When a (11-20) film of InGa4Bi (about 7 Å thick, with Sn for the outermost Ga) is calculated with HSE06, the work function Φ is 3.73 eV.
When Au2Cu3 (101) (#139) (9.0 Å thick) is calculated with PBEsol, the work function Φ is 4.78 eV.
When the (001) surface of CoNi2 (Immm) (3.7 Å film) is calculated with PBEsol, the work function Φ is 4.63 eV.
When the (100) surface of TiRuSi (Pnma) (9.0 Å film) is calculated with MS0, the work function Φ is 4.72 eV.
When B2Hf2In (110) (#65) (12.1 Å thick) is calculated with PBEsol, the work function Φ is 3.69 eV.
When CrMnTiV (110) (#99) (6.1 Å thick) is calculated with PBEsol (remark: doubtful), the work function Φ is 4.70 eV.
When Ag3Ga2Sr (110) (#12) (12.4 Å thick) is calculated with HSE06, the work function Φ is 3.21 eV.
We ran HSE06 on EuNiSi2 (001) (#63) (4.0 Å thick) (remark: not the ground state) and found that its work function Φ is 3.65 eV.
We ran v2-sregTM on CaLa4N4 (100) (#87) (8.2 Å thick) and found that its work function Φ is 2.11 eV.
When MgNiSc2 (110) (#123) (4.5 Å thick) is calculated with r²SCAN, the work function Φ is 3.36 eV.
As measured, CY2 (R-3m) has a work function of 2.9 eV (polycrystal, photoelectron spectroscopy). When anti-CdCl2-type CY2 (11-20) (5.3 Å thick) is calculated with LDA, the work function Φ is 3.13 eV.
When HfSiTa (001) (#139) (21.7 Å thick) is calculated with r²SCAN, the work function Φ is 3.20 eV.
We ran PBEsol on a thin (001)-oriented layer of CrW (around 13 Å thick, {110} surface in the parent cubic setting, substitutional Mn on the outermost Cr sites) and found that its work function Φ is 4.86 eV.
We ran optB88-vdW on InNb8 (110) (#139) (6.9 Å thick) and found that its work function Φ is 4.84 eV.
When a thin (100)-oriented layer of Pd2V (thickness t ≈ 12 Å) is calculated with r²SCAN, the work function Φ is 4.31 eV.
We ran v2-sregTM on CoSSe (001) (#198) (11.1 Å thick) and found that its work function Φ is 4.77 eV.